Computed values

With r2SCANh, we obtain for Sr7MgTa16O48 (strontium magnesium tantalum oxide) in Cm a calculated band gap of 4.76 eV.

With HSE06, we obtain for ordered Sr0.25Ca0.75O in R-3m a calculated band gap of 5.03 eV.

Calculations on Li15AgTa16O48 in P-1 with r2SCANh yield a calculated band gap of 3.22 eV.

With r2SCANh, we obtain for BeCAs2 in I-42d a calculated band gap of 1.69 eV.

Calculations on Ir2Hg2B (iridium mercury boride) in Cmcm with HSE06 yield a calculated band gap of 0.00 eV.

Calculations on Sc4CuS2 in R-3m with HSE06 yield a calculated band gap of 0.00 eV.

With r2SCANh, we obtain for Ag16Be7NiGe8S32 in C2 a calculated band gap of 1.94 eV.

Calculations on Ag16In15OsTe24Se8 in P1 with HSE06 yield a calculated band gap of 0.55 eV.

With HSE06, we obtain for Ba24CuMo7O48 (barium copper molybdenum oxide) in P1 a calculated band gap of 1.68 eV.

With HSE06, we obtain for V2AlC MAX phase a calculated band gap of 0.00 eV. Experiment gives V2AlC (P63/mmc) a band gap of 0 eV (MAX phase, a metal, no gap).

With DD-r2SCANH with spin-orbit coupling, we obtain for K2UTeO7 in P21/c a calculated band gap of 5.22 eV.

With r2SCAN+U, we obtain for Mg5VO6 (magnesium vanadium oxide) in C2/m a calculated band gap of 2.56 eV.

With HSE06, we obtain for Bi2O2Te in I4/mmm a calculated band gap of 0.34 eV.

With HSE06, we obtain for Ba3Sc2O6 (barium scandium oxide) in I4/mmm a calculated band gap of 3.42 eV.

With r2SCAN, we obtain for Hf32C16N in R-3m (spin-unpolarized) a calculated band gap of 0.00 eV.

Calculations on the Sr-Mg-Sn compound SrMgSn in Pnma with r2SCAN yield a calculated band gap of 0.00 eV.

With HSE06, we obtain for CaAl2Se2S2 in Cccm a calculated band gap of 4.31 eV.

With r2SCAN+rVV10, we obtain for Nd5As2O10Cl in C2/m (remark: 4f levels left out) a calculated band gap of 3.58 eV.

With HSE06, we obtain for Na2GeO3 in Cmc21 a calculated band gap of 4.92 eV.

Calculations on α-B2O3 with r2SCAN yield a calculated band gap of 7.35 eV. In the lab, it shows a band gap of 9.0 eV (α, hexagonal).

Calculations on Os2Ge3 (osmium germanide) in P-4c2 with HSE06 yield a calculated band gap of 1.37 eV.

With G0W0 with spin-orbit coupling, we obtain for Ag3PS4 in Pmn21 a calculated band gap of 2.32 eV. Experimentally, it has a band gap of 2.43 eV (powder, diffuse reflectance).

With DD-r2SCANH with spin-orbit coupling, we obtain for Ba2AgScO4 (barium silver scandium oxide) in P4/mmm a calculated band gap of 3.83 eV.

With HSE06, we obtain for Ag2PbTeS2 in Imm2 a calculated band gap of 0.13 eV.

Calculations on AgZnGaSe3 (silver zinc gallium selenide) in C222 with HSE06 yield a calculated band gap of 1.29 eV.

Calculations on BaAgSeF in P4/nmm with HSE06 yield a calculated band gap of 2.33 eV.

With HSE06, we obtain for Si2ON2 in Cmc21 a calculated band gap of 6.63 eV.

Calculations on MnRh4Ge2 in R-3m with r2SCAN yield a calculated band gap of 0.00 eV.

With DD-r2SCANH with spin-orbit coupling, we obtain for AgMg2GaTe4 (silver magnesium gallium telluride) in I-42m a calculated band gap of 2.32 eV.

Calculations on Ba3OTe2 in Pnma with r2SCAN+rVV10 yield a calculated band gap of 2.03 eV.

With r2SCAN, we obtain for SrGa2O4 (strontium gallium oxide) in Pnma a calculated band gap of 3.65 eV. In experiments on SrGa2O4 (phase not stated), the optical gap is 4.7 eV (optical absorption).

Calculations on double perovskite Sr2AlTaO6 in Fm-3m with r2SCAN yield a calculated band gap of 4.19 eV.